Simulation summary

Q: What does r2SCAN give for Hf2Ni5N (space group P21/m)?
A: The volume is 12.1 Å³ per atom.

Q: What does r2SCAN give for Ti₂Ag (space group P3̄m1)?
A: The formation energy is 0.08 eV per atom.
As measured, Ti2Ag (I4/mmm) has a formation enthalpy of -6.901 kJ/mol (powder, direct synthesis calorimetry).